DFT results

At the DFT-LDA level, S<sub>As</sub> in tetragonal ordered InAs<sub>0.5</sub>Sb<sub>0.5</sub> in No. 122 (1 of 8 replaced) (remark: doubtful: it includes the strain energy of another functional's geometry) shows a ΔE<sub>sub</sub> of -0.19 eV.
According to vdW-DF-cx, 1T-TaS2 in P-3m1 (remark: doubtful: it includes the strain energy of another functional's geometry) has a formation energy per atom of -1.25 eV atom⁻¹. Measurements on TaS2 (phase not stated) find a formation enthalpy of -354 kJ/mol (298.15 K).
According to HSE06 hybrid DFT, the tetragonal Zn<sub>2</sub>OSe (110) surface in No. 122 (film thickness 7.2 Å) has a computed direct gap E<sub>g</sub>,dir of 2.434 eV.
At the DFT (PBEsol) level, Mg6MnGa2 in P-62m (remark: not the ground state) shows a lowest zone-centre optic mode frequency (negative when imaginary) of 49.48 cm-1.
According to SevenNet-l3i5 (machine-learned potential), S<sub>O</sub> (3-fold site) in hexagonal BaSi<sub>4</sub>O<sub>9</sub> in No. 188 (1 of 18 replaced) has a ΔE<sub>sub</sub> of 3.98 eV.
According to r2SCAN+D3(BJ)-ATM, the (110) surface of HC2N3 in Cmc21 (7.7 Å film) has a conduction band minimum below the vacuum level of 3.45 eV.
At the HSEsol+SOC level, the tetragonal ordered In<sub>0.4</sub>Ga<sub>0.6</sub>P (100) surface in No. 119 (film thickness 5.9 Å) shows a conduction band minimum below the vacuum level of 4.71 eV.
At the PBEsol+DMFT level, the trigonal MnRh<sub>3</sub>Ga<sub>2</sub> (11-20) surface in No. 164 (film thickness 4.2 Å) shows a largest persistent d-electron local moment in the paramagnet of 3.931 μB and a maximum short-time (τ = 0) d-shell moment of 4.040 μB.
At the DFT (PBEsol) level, V<sub>Rb</sub><sup>0</sup> in tetragonal RbPb<sub>2</sub>Br<sub>5</sub> in No. 140 (32-atom host supercell) shows a computed maximum gap around the Fermi energy of 2.952 eV and a computed electronic gap between occupied and empty levels of 0.000 eV. When undoped RbPb2Br5 (I4/mcm) is measured, the optical gap is 3.42 eV (polarized optical absorption edge).
According to DFT (PBEsol), monoclinic FeCo<sub>4</sub>Ge in No. 12 has a formation energy per atom of -0.07 eV atom⁻¹.
At the PBEsol+D3(BJ) level, the hexagonal Ca<sub>3</sub>STe<sub>2</sub> (10-10) surface in No. 194 (film thickness 7.3 Å) (remark: doubtful: the cells may differ in a second way, such as a distortion that only some of them made, so their differences needn't come from the stated change) shows an E<sub>surf</sub> of 1.20 J/m2.
At the PBEsol+DMFT level, Ca2Ru2O7 in I41/amd shows a largest persistent d-electron local moment in the paramagnet of 1.665 μB and a maximum short-time (τ = 0) d-shell moment of 2.227 μB.
According to r2SCAN meta-GGA, V<sub>N</sub><sup>0</sup> (site 3 of 6) in monoclinic Y<sub>2</sub>Sc<sub>3</sub>AlN<sub>6</sub> in No. 6 (24-atom supercell, referenced to the pure elements) has an E<sub>form</sub> of 3.79 eV.
According to r2SCAN meta-GGA, Sb<sub>As</sub> in tetragonal Sc<sub>5</sub>As<sub>4</sub>S in No. 87 (1 of 16 replaced) has a density of states within about 0.4 eV of the Fermi energy of 0.241 states/eV per atom.
According to r2SCAN meta-GGA, the monoclinic Co<sub>3</sub>Ni<sub>8</sub> (100) surface in No. 12 (film thickness 7.5 Å) has a work function Φ of 4.66 eV.
According to HSE06 hybrid DFT, the tetragonal ZrPbO<sub>4</sub> (110) surface in No. 109 (film thickness 9.8 Å) has a computed direct gap E<sub>g</sub>,dir of 2.690 eV.
At the DD-RSH-CAM level, Hf<sub>i</sub><sup>0</sup> in cubic ordered Hf<sub>0.75</sub>Ti<sub>0.25</sub>O<sub>2</sub> in No. 215 (24-atom host supercell) shows a computed maximum gap around the Fermi energy of 3.771 eV and a computed electronic gap between occupied and empty levels of 1.423 eV.
According to DFT-LDA, monoclinic CsZnBr<sub>3</sub> in No. 12 (remark: doubtful: it relaxed to a cell whose proportions differ from the given one's by over 8%) has a formation energy per atom of -1.65 eV atom⁻¹.
At the MACE-MPA-0 (machine-learned potential) level, Cr substituting for Si (site 3 of 3) in 6H-SiC in P63mc (1 in 24) shows a ΔE<sub>sub</sub> of 2.69 eV.
According to r2SCAN meta-GGA, Ti<sub>Sc</sub> (7-fold site) in rhombohedral Sc<sub>4</sub>Ir<sub>3</sub> in No. 166 (1 of 16 replaced) has a density of states within about 0.4 eV of the Fermi energy of 0.496 states/eV per atom.
At the DFT (PBEsol) level, cubic CrRh<sub>3</sub> in No. 221 shows an a of 3.739 Å.
According to r2SCAN+SOC, Ga<sub>Al</sub> in orthorhombic AuAl in No. 63 (1 of 12 replaced) has a density of states within about 0.4 eV of the Fermi energy of 0.246 states/eV per atom.
At the SevenNet-0 (machine-learned potential) level, V<sub>Ba</sub><sup>0</sup> (7-fold site) in triclinic Ba<sub>3</sub>MgAg<sub>3</sub> in No. 2 (28-atom supercell, referenced to the pure elements) shows an E<sub>form</sub> of 1.33 eV.
At the optB86b-vdW+SOC level, Pt<sub>Ir</sub> in cubic FeIr<sub>3</sub> in No. 221 (8.33% Pt-doped) shows a density of states within about 0.4 eV of the Fermi energy of 1.246 states/eV per atom and a max. abs. orbital moment on a single atom of 0.103 μB.